| formula | space group | expt. | method | shear modulus [GPa] | Young's modulus [GPa] |
|---|---|---|---|---|---|
| hexagonal Laves phase TaFe2 | - | Young's modulus 282 GPa (nanoindentation) | DFT (r2SCAN) | 103 | 264 |
| GaZr4N3 | P63/mmc, No. 194 | - | DFT (r2SCAN) | 120 | 298 |
| BiIn2GaS6 | P21/m, No. 11 | - | r²SCAN+rVV10 | 25 | 62 |
| TiPt4Zn3 | Pmma | - | DFT (r2SCAN) | 72 | 194 |
| Ga4GeSb2Se | I-4 | - | DFT (r2SCAN) | 35 | 87 |
| Nb5W4 | I4/mmm, No. 139 | - | DFT (r2SCAN) | 69 | 187 |
| Sc3Ni2Al4 | P-6, No. 174 | - | DFT (r2SCAN) | 60 | 152 |
| Y6RuO12 | R-3 | - | DFT (r2SCAN) | 64 | 168 |
| Ba4Ag4Si2Te9 | Pbam, No. 55 | - | r²SCAN+rVV10 | 20 | 51 |
| Sc3Hf4N8 | C2/m, No. 12 | - | DFT (r2SCAN) | 168 | 403 |
| MgCd2Se3 | Imm2, No. 44 | - | r²SCAN+rVV10 | 15 | 42 |
| Mg3Ta2O8 | I41/a, No. 88 | - | DFT (r2SCAN) | 51 | 135 |
| Ca3Zn2Ge3 | Cmcm, No. 63 | - | DFT (r2SCAN) | 38 | 91 |
| Ti2CSe | P63/mmc, No. 194 | - | DFT (r2SCAN) | 125 | 302 |
| K2MgS2 | Ibam, No. 72 | - | DFT (r2SCAN) | 12 | 31 |
| BaHo2NiO5 | Immm, No. 71 | - | r²SCAN+U | 79 | 202 |
| hexagonal K2GeF6 | P63mc, No. 186 | - | r²SCAN+rVV10 | 18 | 45 |
| Y2InGe2 | P4/mbm, No. 127 | - | DFT (r2SCAN) | 36 | 92 |
| NiTi2O5 | Cmcm | - | r²SCAN+U | 75 | 197 |
| Pd4In3 | R-3, No. 148 | - | DFT (r2SCAN) | 20 | 58 |
| Zr3SnO8 | P-43m, No. 215 | - | DFT (r2SCAN) | 45 | 126 |
| BaPd3Au2 | P6/mmm, No. 191 | - | DFT (r2SCAN) | 42 | 111 |
| CaAuGa | Pnma, No. 62 | - | DFT (PBEsol) | 29 | 77 |
| Bi2SnSe4 | R3m | - | r²SCAN+rVV10 | 20 | 49 |
| YNiIn | P-62m | - | r²SCAN+rVV10 | 34 | 91 |
| Sc2IrGa8 | P4/mmm | - | r²SCAN+rVV10 | 44 | 115 |
| Ni5Rh4 | I4/mmm, No. 139 | - | DFT-LDA | 121 | 315 |
| Ca2AuIn | Fm-3m | - | DFT (r2SCAN) | 20 | 52 |
| Ni3TeO6 | R3 | - | DFT (r2SCAN) | 86 | 224 |
| SrCa2Zn2 | Cmmm, No. 65 | - | DFT (r2SCAN) | 14 | 35 |
| Lu2CBi | P63/mmc | - | DFT (r2SCAN) | 53 | 133 |
| La2NiOsO6 | P21/c, No. 14 | - | DFT (r2SCAN) | 57 | 154 |